DFT results

Crystal & Symmetry & Case & Functional & Remark & Highest zone-center phonon frequency [cm-1] & measured \\
\hline
Y-Au-Hg compound Y4AuHg & P4/mmm, #123 & - & DFT (PBEsol) & without LO-TO splitting & 149 & - \\
BeMg3SeTe3 & Amm2 & - & DFT (PBEsol) & without LO-TO splitting & 442 & - \\
iron cobalt boride Fe2CoB2 & P4/mbm, #127 & - & DFT (LDA) & doubtful: it relaxed to a cell whose proportions differ from the given one's by over 8%; without LO-TO splitting & 809 & - \\
MgGeBi2 & P4/mmm, #123 & - & PET-OMat-S (machine-learned potential) & without LO-TO splitting & 135 & - \\
B6PN3Sb2 & P3m1 & - & GAM & without LO-TO splitting & 1145 & - \\
C40 CrSi2 & - & +1% uniaxial strain along [0001], other dimensions held & DFT (PBEsol) & without LO-TO splitting & 474 & CrSi2 (P6222): highest zone-centre phonon = 456 cm⁻¹ (the highest Raman-active mode, at 295 K, by Raman spectroscopy, on a single crystal) \\
iridium lithium magnesium germanide Ir8Li3MgGe4 & I4/mmm, #139 & - & DFT (PBEsol) & without LO-TO splitting & 488 & - \\
La-Sr-Pd compound LaSr3Pd & I4mm, #107 & - & WC & without LO-TO splitting & 157 & - \\
magnesium cadmium zinc oxide Mg2CdZnO4 & Pm, #6 & - & MACE-MPA-0+D3(BJ) (machine-learned potential) & without LO-TO splitting & 572 & - \\
Tl3ClBr2 & P-3m1 & - & HSEsol+SOC & without LO-TO splitting & 136 & - \\
Hg2Cd2S3Te & Cm, #8 & - & Stillinger-Weber (force field) & without LO-TO splitting & 364 & - \\
Cd2Zn6S5Te3 & P3m1, #156 & - & Stillinger-Weber (force field) & without LO-TO splitting & 440 & - \\
tantalum iridium oxide Ta2IrO6 & P-3m1, #164 & - & hybrid DFT (HSE06) & without LO-TO splitting & 720 & - \\
lanthanum tin iodide La2SnI2 & R-3m, #166 & - & PET-OMat-S+D3(BJ) (machine-learned potential) & without LO-TO splitting & 151 & - \\
Ru-Cu-Ga compound Ru5CuGa4 & P4/mmm, #123 & - & PET-OMat-S (machine-learned potential) & without LO-TO splitting & 232 & - \\
BaCuPSe4 & I-4, #82 & - & SevenNet-l3i5 (machine-learned potential) & without LO-TO splitting & 373 & - \\
tantalum niobium phosphide TaNbP2 & P3m1, #156 & - & PET-MAD-S 1.6 (machine-learned potential) & without LO-TO splitting & 450 & - \\
Ni-Cu-Al compound NiCuAl2 & Cmme, #67 & - & PET-OMat-S (machine-learned potential) & without LO-TO splitting & 444 & - \\
lithium magnesium oxide Li3MgO & Pm-3m, #221 & - & HSEsol+SOC & without LO-TO splitting & 428 & - \\
lanthanum lutetium iridium sulfide LaLu5IrS2 & Amm2, #38 & - & DFT (PBEsol) & without LO-TO splitting & 208 & - \\
Pt-Cu compound Pt5Cu & P-62m, #189 & - & MEAM (force field) & without LO-TO splitting & 182 & - \\
Ni-Ag compound Ni4Ag3 & I4/mmm, #139 & - & PET-OMat-S (machine-learned potential) & without LO-TO splitting & 244 & - \\
Fe-Co-Ni compound FeCo2Ni2 & R3m, #160 & - & MEAM (force field) & without LO-TO splitting & 294 & - \\
lithium uranium oxide Li6UO6 & R-3m, #166 & +3% uniaxial strain along [1-100] & DFT (r2SCAN) & without LO-TO splitting & 713 & - \\